Computed values

PBEsol gives Ag2GeWSe6 (R3, #146) (remark: doubtful) a c of 17.91 Å.
PBEsol predicts that In3AsSb2 (I-4m2, #119) ((100)-plane biaxial strain: +0.75%) has a c of 19.21 Å, a mass per unit volume of 5.599 g/cm3, an average nearest-neighbor distance of 2.750 Å, a minimum distance from As to its nearest neighbors of 2.687 Å, a longest As–neighbour distance in the first coordination sphere of 2.697 Å and an out-of-plane strain normal to (100) of -0.552 %.
In the lab, unstrained NbP (non-centrosymmetric tetragonal, I41md) shows a = 3.335, c = 11.379 Å (300 K, powder XRD). In the lab, unstrained NbP (tetragonal, I41md) shows a density of 6.5 g/cm³ (298 K). PBEsol gives NbP (I41md) (-1.6% biaxial strain in the (100) plane) a c of 11.11 Å, a mass per unit volume of 6.737 g/cm3, an average nearest-neighbor distance of 2.502 Å, a minimum distance from Nb to its nearest neighbors of 2.493 Å, a longest Nb–neighbour distance in the first coordination sphere of 2.514 Å and an out-of-plane strain normal to (100) of 1.442 %.
PBEsol gives TaNb2Ru9 (P-3m1, #164) ((10-10)-plane biaxial strain: -1.6%) a c of 6.567 Å, a mass per unit volume of 12.61 g/cm3, an average nearest-neighbor distance of 2.679 Å, a minimum distance from Nb to its nearest neighbors of 2.679 Å, a longest Nb–neighbour distance in the first coordination sphere of 2.738 Å and an out-of-plane strain normal to (10-10) of 1.242 %.
PBEsol predicts that AgCu2Au (P3m1, #156) ((10-10)-plane biaxial strain: +2.4%) has a c of 8.936 Å, a mass per unit volume of 12.21 g/cm3, an average nearest-neighbor distance of 2.610 Å, a minimum distance from Ag to its nearest neighbors of 2.717 Å and a longest Ag–neighbour distance in the first coordination sphere of 3.016 Å.
PBE+D3(BJ) gives SnCdO2 (P4mm, #99) (remark: doubtful) a c of 4.276 Å.
In experiments on SrFI (P4/nmm), a = 4.253, c = 8.833 Å (PbFCl type). PBE gives matlockite-type SrFI (remark: doubtful) a c of 9.945 Å.
When unstrained BaMg2P2 (P-3m1) is measured, c = 7.58 Å (powder, Guinier X-ray diffraction). PBE gives BaMg2P2 (P-3m1, #164) ((10-10)-plane biaxial strain: -1.2%) a c of 7.528 Å, a mass per unit volume of 3.297 g/cm3, an average nearest-neighbor distance of 2.746 Å, a minimum distance from P to its nearest neighbors of 2.616 Å, a longest P–neighbour distance in the first coordination sphere of 2.651 Å and an out-of-plane strain normal to (10-10) of 0.699 %.